Simulation summary

NiFe (space group C2), (100) surface plane, 8.1 Å film by GGA-PBEsol → work function φ 5.1 eV
arsenic nitride (space group Cmc21), isolated sheet, 2 layers by RPBE → CBM depth below vacuum 3.2 eV
GeC7 (space group P-43m), neutral C vacancy (next to 3 C and 1 Ge), 32-atom cell, Ge-rich by GGA-PBEsol (remark: doubtful: it includes the strain energy of another functional's geometry) → defect formation enthalpy ΔH_f 0.2 eV
O3-lithium cobalt oxide, neutral cobalt vacancy, 28-atom cell by GGA-PBEsol → cell spin magnetic moment 2.998 Bohr magnetons, highest spin moment of any atom 0.357 Bohr magnetons
palladium silicide (space group P31m), substitutional silver impurity at the palladium site (4-fold site), 1 in 18 by GGA-PBEsol (remark: doubtful) → energy of substitution 1.5 eV
Bi5SbSeTe8 (space group Cm), sheet, 2 layers by PBE+D3(BJ) → cleavage energy E_cl 0.4 J/m²
Sc2GaN3 (space group P-3m1), (10-10) surface plane, 8.1 Å film by PET-MAD-S 1.6 (machine-learned potential) → surface energy σ 3.1 J/m²
CsHgSbSe2S (space group Cmc21) by LDA → electron effective mass 0.21 m_e
ordered BiBr0.5Cl2.5, isolated sheet by PBE+D3(BJ) (remark: doubtful) → CBM depth below vacuum 4.2 eV
rock-salt strontium oxide, (001) surface plane, 15.6 Å film by GGA-PBE → surface energy σ 0.5 J/m²
cesium oxide (space group R-3m), (11-20) surface plane, 4.3 Å film by r²SCAN → CBM depth below vacuum 0.9 eV; vs expt.: Cs2O (R-3m): electron affinity 0.6 eV (approximate)
MgYGa (space group P-62m) by LDA → E_f -0.5 eV/atom
Ga5AlP4As2 (space group P3m1), neutral antisite gallium on the phosphorus sublattice (site 4 of 4), 36-atom cell, from the pure elements by PET-OMat-S (machine-learned potential) → defect formation enthalpy ΔH_f 1.3 eV
In3Ga4P5As2 (space group Cm), substitutional sulfur impurity at the arsenic site (next to 3 Ga and 1 In), 1 in 4 by GGA-PBE → theoretical widest DOS gap near the Fermi level E_F 0.325 eV, theoretical HOMO-LUMO gap 0.000 eV
copper chromium disulfide (space group R3m), neutral antisite sulfur on the copper sublattice, 28-atom cell, from the pure elements by r²SCAN (remark: doubtful: it includes the strain energy of another functional's geometry) → defect formation enthalpy ΔH_f 2.4 eV
GaAl2As2Sb (space group P3m1), (11-20) surface plane, 4.1 Å film by GGA-PBEsol → mean nearest-neighbour distance 2.443 angstrom, distance between the top and bottom atomic planes of the slab 2.987 angstrom, minimum interatomic distance 2.398 angstrom
alpha-LiBi, (110) surface plane, 4.7 Å film by GGA-PBEsol → mean nearest-neighbour distance 2.915 angstrom, distance between the top and bottom atomic planes of the slab 2.069 angstrom, minimum interatomic distance 2.915 angstrom
HgZn7S6Se2 (space group Cm), neutral Zn-on-S antisite (site 5 of 6), 32-atom cell by GGA-PBE → theoretical widest DOS gap near the Fermi level E_F 0.710 eV, theoretical HOMO-LUMO gap 0.102 eV
Co3Ir (space group Pm-3m) by r2SCAN+rVV10 → net magnetization 1.7 μ_B/atom
zinc-blende indium antimonide, (110) surface plane, 4.6 Å film by SevenNet-l3i5 (machine-learned potential) → surface energy σ 0.3 J/m²
Pd3Li3Al2 (space group Pmm2), neutral Al vacancy (site 1 of 2), 32-atom cell, from the pure elements by GGA-PBE → defect formation enthalpy ΔH_f 1.3 eV
FeB-type YPt by PET-OMat-S (machine-learned potential) → E_f -1.3 eV/atom; vs expt.: formation enthalpy -208 kJ/mol (powder, direct synthesis calorimetry at 1473 K)
YLuTa2O8 (space group C2) by LDA → volume per atom 12 Å³/atom
ordered Hf0.5Zr0.5GeO4 (space group I-4), neutral germanium vacancy (site 1 of 2), 24-atom cell by r²SCAN → cell spin magnetic moment 4 Bohr magnetons, highest spin moment of any atom 0.670 Bohr magnetons
ordered Pb3Zr1.5Ti1.5O8Cl (space group Cm), middle pair by HSE → theoretical widest DOS gap near the Fermi level E_F 1.979 eV, theoretical HOMO-LUMO gap 0.662 eV, cell spin magnetic moment 0.000 Bohr magnetons, highest spin moment of any atom 0.826 Bohr magnetons
ZrTiN2 (space group P-6m2), (11-20) surface, 7.6 Å film by vdW-DF-cx → theoretical band gap 0.0 eV
diamond cubic Si (space group Fd-3m), (111) surface, 12.6 Å film, hydrogen-capped by HSE → CBM depth below vacuum 3.5 eV
ordered YTe0.5Se0.5 (space group R-3m) by WC → electronic density of states near the Fermi level (within about 0.4 eV) 0.424 states/eV per atom
MnZn (space group Pm-3m), (110) surface plane, 4.2 Å film by LDA (remark: doubtful: it includes the strain energy of another functional's geometry) → surface energy σ 2.0 J/m²
In2AlP2Sb (space group Imm2), (010) surface plane, 4.2 Å film by GGA-PBEsol → CBM depth below vacuum 3.6 eV
Li3NbTeS3 (space group R3m) by PET-OMAD-S (machine-learned potential) → v_t (polycrystal) 1.465 km s⁻¹, Debye temperature (elastic) 159.0 K
ordered MgTe0.75S0.25 (space group Pm-3m) by GGA-PBEsol → harmonic average of the effective mass of holes over crystal directions 0.314 m_e, Hill shear modulus 35.89 GPa, Young's modulus (Voigt–Reuss–Hill average) 88.36 GPa, highest phonon frequency at q = 0 for the cell used in the calculation 225.5 1/cm, Voigt-Reuss-Hill Poisson ratio ν_VRH 0.231, longitudinal wave speed c_L in a polycrystal 4.800 km s⁻¹